| Crystal | Symmetry | Case | Theory | Remark | Result | experimental value |
|---|---|---|---|---|---|---|
| NbAg7 | Fm-3m | - | DFT-PBEsol | doubtful: the cells may be in different spin or electronic states, so their differences needn't come from the stated change | bulk modulus 127 GPa | - |
| Mo3VS8 | P-6m2 | +1.5% biaxial strain in the (0001) plane | vdW-DF2 | - | calculated band gap 0.00 eV | - |
| SrP | C2/m | - | DFT (r2SCAN) | - | density of states within about 0.2 eV of the Fermi level 0.497 states/eV per atom | - |
| cubic Cs2AgBiBr6 | - | -1.2% biaxial strain in the (001) plane | SCAN | - | volume 35.5 Å³ per atom | - |
| NiAu2 | C2/m | at 8 GPa | DFT-PBEsol | - | calculated band gap 0.00 eV | - |
| Zr3S2Se2Te2 | P3m1 | P3m1 order with 33% unlike pairs | HSE06+D3(BJ) | - | density of states within about 0.4 eV of the Fermi level 0.152 states/eV per atom | - |
| Cr2B3 | Cmcm | - | DFT-PBEsol | - | volume 7.6 Å³ per atom | volume 8.10 Å³/atom (diffraction) |
| Na2SiMoN4 | I-4 | +4.5% biaxial strain in the (001) plane | hybrid DFT (HSE06) | - | calculated band gap 3.44 eV | - |